First-principles data

Crystal; Space group; Case; Functional; Remark; Result; experiment
Ga₆AlP₆Sb; R3m, no. 160; using the Ga₆AlAs₆Sb cell parameters; r2SCAN; -; calculated bandgap 0.00 eV; -
Ba₃ZnP₂O; P4/mmm, no. 123; -; WC; doubtful: it includes the strain energy of another functional's geometry; E_form -1.22 eV atom⁻¹; -
Ta₂WCo₅; Pmmm, no. 47; under an applied pressure of 8 GPa; r2SCAN; -; "maximum first-shell Co–neighbour separation r_max 2.699 Å; relative change in volume ΔV/V_0 -2.775 %"; -
Ga₂B₂N₃As; R3m, no. 160; -; PET-OMAD-S (machine-learned potential); -; volume per atom 10.6 Å3/atom; -
Ti6In2N; P4/mmm; -; r2SCAN; -; volume per atom 16.1 Å3/atom; -
Au₉In₃Bi₂Sb; R3, no. 146; -; r2SCAN; -; near-Fermi-level density of states (DOS, window half-width ≈ 0.4 eV) 0.323 states/eV per atom; -
Ru3Cu2Al5; P2/m; -; PET-OMat-S (machine-learned potential); -; E_form -0.57 eV atom⁻¹; -
SnCd₄Te₅; R3m, no. 160; -; vdW-DF-C09; -; calculated E_g (direct) 0.817 eV; -
CoNi₂Ag₃Al₆; Pm, no. 6; -; HSE06; -; net magnetic moment μ 0.10 Bohr magnetons per atom; -
MnCuZn₆; P4/mmm, no. 123; (001) biaxial strain, ε = +1%; PBEsol; -; volume per atom 13.3 Å3/atom; -
La₄OsRhFe₂Si₈; Cm, no. 8; (001) biaxial strain, ε_∥ = +1.5%, ε_⊥ = 0; optPBE-vdW; -; "near-Fermi-level density of states (DOS, window half-width ≈ 0.4 eV) 0.557 states/eV per atom; strain energy 6.974 meV atom⁻¹; mean in-plane normal stress in the tension-positive convention 3.888 GPa"; -
CoPd₄Al₅; P4/mmm, no. 123; -; MACE-MPA-0 (machine-learned potential); -; bulk modulus B 160 GPa; -
CaIrRhO₆; P-31m, no. 162; -; SevenNet-l3i5 (machine-learned potential); -; bulk modulus B 84 GPa; -
CoRhAs2; P-3m1; -; HSE06; -; volume per atom 14.5 Å3/atom; -
alpha-B; -; -; HSE03; -; "calculated E_g (direct) 2.243 eV; hole conductivity effective mass (directional harmonic mean) 0.270 m0"; "B (amorphous): smallest direct gap = 2.08 eV (298 K, onset of direct absorption, tentative assignment, 0.37 um film, optical absorption); B (β-rhombohedral, R-3m): hole mass = 1.8 m_e"
Co₃Pd₂; P4/mmm, no. 123; using the Co₃Ni₂ cell parameters; PBEsol; -; bulk modulus B 456 GPa; -
TiNb₂AlC₂; P6₃/mmc, no. 194; using the TiMo₂AlC₂ cell parameters; HSE06; -; "near-Fermi-level density of states (DOS, window half-width ≈ 0.4 eV) 0.208 states/eV per atom; polycrystalline shear modulus in the Voigt-Reuss-Hill approximation 188.1 GPa; Hill-averaged Young's modulus 464.7 GPa; elastic constant C11 550.5 GPa; elastic constant C12 168.4 GPa; elastic constant C13 181.2 GPa"; -
VPd₅Si; P4/mmm, no. 123; -; r2SCAN; -; E_form -0.50 eV atom⁻¹; -
PdAgSb₄; P4/mmm, no. 123; -; vdW-DF2; -; near-Fermi-level density of states (DOS, window half-width ≈ 0.2 eV) 0.406 states/eV per atom; -
KMnBiCl6; P312; spins ferromagnetic; HSE06; -; max. atomic spin moment m_s 4.577 μ_B; -
RuPb₂; P4/mmm, no. 123; -; LDA; -; E_form 0.30 eV atom⁻¹; -
Mg₄MnCd₃S₄Te₄; Cm, no. 8; -; PBEsol; -; volume per atom 27.7 Å3/atom; -
Sr₂CaNP; Imma, no. 74; -; SevenNet-0+D3(BJ) (machine-learned potential); -; volume per atom 23.3 Å3/atom; -
HgBiAsSe; R3m, no. 160; using the HgInAsSe cell parameters; r2SCAN; -; "near-Fermi-level density of states (DOS, window half-width ≈ 0.2 eV) 0.164 states/eV per atom; Fermi velocity averaged over the Fermi surface 3.112 10⁵ m/s"; -
GaAl₄AsSb₄; Imm2, no. 44; under an applied pressure of 3 GPa; revTPSS; -; hole conductivity effective mass (directional harmonic mean) 0.190 m0; -
Cr3Co4; I4/mmm; -; r2SCAN; -; E_form 0.24 eV atom⁻¹; -
YPO4; P6222; -; PBEsol; -; volume per atom 20.4 Å3/atom; YPO4 (I41/amd): volume = 11.87 Å³/atom (diffraction)
UCo2; Fd-3m; -; optPBE-vdW; -; net magnetic moment μ 0.22 Bohr magnetons per atom; -
AuAl8; I4/mmm; -1.5% biaxial strain in the (100) plane; r2SCAN; -; "c 3.917 Å; calculated density 4.881 g/cc; mean distance to the closest neighbouring atom 2.783 Å; shortest Al nearest-neighbour distance 2.774 Å; maximum first-shell Al–neighbour separation r_max 2.874 Å; out-of-plane strain normal to (100) 1.054 %"; -
SiSn; P6₃mc, no. 186; -; r2SCAN; -; calculated E_g (direct) 0.444 eV; -
RuAl2; I4/mmm; +1.5% biaxial strain in the (100) plane; SG4; -; "strain energy 6.060 meV atom⁻¹; mean in-plane normal stress in the tension-positive convention 4.703 GPa"; -
Ti2CoPd2Si4; P-3m1; on the lattice of Ti2CoNi2Si4; PBEsol; -; bulk modulus B 250 GPa; -